Computed values

ordered Ti₀.₅Hf₀.₅WSi₂ (Pmm2), Ge incorporated on the Si sublattice (Ge_Si) (next to 2 Hf, 6 Si, 1 Ti and 3 W), 12.5% Ge / DFT (LDA) (remark: doubtful: the cells may differ in a second way, such as a distortion that only some of them made, so their differences needn't come from the stated change) / density of states within about 0.4 eV of the Fermi level: 0.480 states/eV per atom
HfSSe (P6̄m2), As incorporated on the Se sublattice (As_Se), 1 in 8 / r2SCAN+D3(BJ) / lattice constant a: 3.619 Å / lattice constant c: 12.54 Å / mean distance from the doped site to its 3 nearest neighbours: 2.580 Å / change in volume per atom: 0.706 %
ordered Si₂.₅Ge₀.₅C₂ (Imm2), B incorporated on the C sublattice (B_C) (site 1 of 2), 25% B / DFT (PBEsol) / density of states within about 0.4 eV of the Fermi level: 0.088 states/eV per atom
HfNbS₄ (P2/m), two-dimensional (2D) nanosheet, 3 layers / PBE+D3(BJ) / mean distance to the nearest neighbour: 2.486 Å / height between the outermost atoms: 14.52 Å / mean spacing of the layers: 5.744 Å
NbMoN₂ (Pmm2), C incorporated on the N sublattice (C_N) (next to 2 Mo and 4 Nb), 25% C / PBE+rVV10L / density of states within about 0.4 eV of the Fermi level: 0.256 states/eV per atom
Mg₂PtAg (P4/mmm) / MACE-MPA-0 (machine-learned potential) / shear modulus (Hill average): 33.07 GPa / Young's modulus (Hill average): 86.96 GPa / elastic constant C11: 103.5 GPa / elastic constant C12: 58.98 GPa / elastic constant C13: 69.76 GPa / elastic constant C33: 101.1 GPa
BeZnSe₂ (110) (I4̄2d), 3.9 Å film / DFT (PBE) / mean distance to the nearest neighbour: 2.218 Å / distance between the film's outermost nuclei: 2.567 Å / shortest distance between two atoms: 2.147 Å
InGa2AlO6 (R3) / HSE06@PBE / theoretical widest gap near the Fermi level: 4.310 eV / theoretical gap between filled and empty levels: 4.310 eV
ScInO₃ (0001) (R3̄), 4.7 Å film / DFT (LDA) / electron affinity: 3.5 eV
ordered Ga₀.₅Al₀.₅As₀.₅P₀.₅ (010) (Cm), 5.9 Å film / DFT (PBE) / ionization energy: 5.4 eV
Li₂MnCl₄ (Fmmm) / DFT (LDA) / largest spin moment on one atom: 4.213 μB
1T-NiTe2 (P-3m1), (10-11) surface, 11.1 Å film / DFT (PBEsol) / work function: 4.9 eV; vs lab value: NiTe2 (P-3m1): work function 4.5 eV (single crystal, (0001) face, 300 K, low-energy cutoff in two-photon photoemission)